First-principles data

2H-WSSe (+2% biaxial strain in the (0001) plane, other dimensions held) was studied in optB88-vdW, where its calculated smallest direct gap equals 1.388 eV. Experiment gives WSSe (alloy, P63/mmc) an optical gap of 1.77 eV (1 layer, micro-photoluminescence peak).
Within PBE, Ta2NbAsO10 (No. 38) (+3% biaxial strain in the (001) plane) is found to have a calculated smallest direct gap of 2.674 eV.
Within HSE03, Hf2ZrSiO8 (No. 21) is found to have a calculated smallest direct gap of 5.320 eV.
Au8O3S (No. 111) (+1.6% biaxial strain in the (001) plane, other dimensions held) was studied in HSE06@PBE, where its calculated smallest direct gap equals 1.372 eV.